DFT results

formula; space group; functional; remark; atomic volume [Å³ per atom]; experiment
Mg5Se4Te; I4/m; HSE06; -; 21.5; -
Sc4Au3Sn; R-3m; PET-MAD-S 1.6 (machine-learned potential); -; 20.2; -
Zr4CSb2As; P-3m1; r²SCAN; -; 20.2; -
Mg4Au3In; R-3m; PET-OMat-S (machine-learned potential); -; 19.1; -
Co4Zn4Sn2SiGe; Imm2; r²SCAN; -; 15.4; -
Y3AsS2; Immm; PBEsol; -; 21.5; -
ordered ZnSe0.6Te0.4; R3m; PET-OMat-S+D3(BJ) (machine-learned potential); -; 24.8; -
Cs2In2As2O; C2/m; PBEsol; -; 29.1; -
θ-Al2Cu; I4/mcm; EAM (force field); -; 14.7; volume = 14.96 Å³/atom (diffraction)
CsY2TlSe4; P-6m2; PBEsol; -; 29.5; -
MgHg4STe4; Cm; PET-MAD-S 1.6 (machine-learned potential); -; 33.3; -
Cd2SPo; I-42d; HSE06; -; 31.3; -
rutile-type iridium(IV) oxide; -; r2SCAN+D3(BJ); -; 10.5; volume = 10.68 Å³/atom (diffraction)
CaRh2Ge2; P4/nmm; PBEsol; -; 17.5; -
BaSbAs; P21/m; PBEsol; -; 31.3; -
BaPt2In; P63/mmc; PBEsol; -; 25.2; -
CaMnReO8; Cm; r2SCAN+D3(BJ); -; 14.9; -
orthorhombic perovskite magnesium titanium trioxide; Pnma; rigid-ion Morse (force field); -; 10.1; MgTiO3 (R-3): volume = 10.25 Å³/atom (diffraction)
Hf4GaAsN2; P-6m2; r²SCAN; -; 15.3; -
Sc4Si3GeO14; P1; SevenNet-0 (machine-learned potential); -; 12.0; -
AgFeRh4Al2; P4/mmm; PET-OMat-S (machine-learned potential); -; 14.2; -
SrY2F8; C2/m; r²SCAN; -; 13.2; -
InPS2Se2; C2; PET-MAD-S 1.6 (machine-learned potential); -; 27.0; -
Na3AuO2; P42/mnm; HSE06; -; 18.0; volume = 17.97 Å³/atom (diffraction)
ordered TiSe0.5S2.5; Pm; HSE06+D3; -; 19.1; -
InAlPSb; P21/m; r2SCAN+SOC; -; 23.1; -
BaZnAlSi2; I-4m2; r²SCAN; -; 20.9; -
cubic CaZrF6; Fm-3m; PBEsol; -; 19.3; -
W5Mo7; C2/m; MACE-MPA-0 (machine-learned potential); -; 15.8; -
La2Sc2Ge2C; I4/mmm; PET-OMAD-S (machine-learned potential); -; 22.5; -
BaCa3Sb2O; I4mm; LDA; -; 26.6; -
FrMnBr3; P63/mmc; HSE06; not the ground state; 35.4; -